Simulation summary

compound, symmetry, system, theory, remark, result, expt.
ordered GeS0.5Se0.5, P2_1/m, "freestanding sheet, thickness of 2 layers", LDA, -, E_vac − E_VBM 4.93 eV, "GeS0.5Se0.5 (alloy, Pnma): ionisation energy 5.6 eV (XPS)"
MgSn3Ge2Si2N8, P1, -, PBE, -, mean bond length at the Sn site for 4-fold coordination 2.430 Å, -
SrAuSi3, I4mm, "neutral vacancy on the silicon sublattice (5-fold site), 25-atom cell, μi = μi(pure element)", PBEsol, doubtful: it includes the strain energy of another functional's geometry, defect formation energy 1.55 eV, -
4H-CdI2, -, "freestanding sheet, layer number N = 1", MACE-MPA-0+D3(BJ) (machine-learned potential), -, cleaving energy 0.22 J/m^2, -